Task: estimate the r2SCAN meta-GGA result for NaCu4S4 (P2/c).
Answer: density ρ 4.02 g cm⁻³, decomposition energy ΔE_d (compound minus competing phases) 50 meV/atom, energy of cohesion 3.60 eV per atom and N(E_F) 0.87 per eV per atom

Q: What does DFT (PBE) give for AgBSe2 (No. 122)?
A: The calculated E_g^dir is 1.54 eV.

Task: estimate the r2SCAN meta-GGA result for θ-tantalum(III) nitride.
Answer: bulk modulus K 361 GPa
When it is measured, the bulk modulus is 351 GPa (powder, in situ high-pressure X-ray diffraction).

Task: estimate the r2SCAN+rVV10 result for K2ReI2Cl4 (I4/mmm).
Answer: calculated band-gap energy 1.77 eV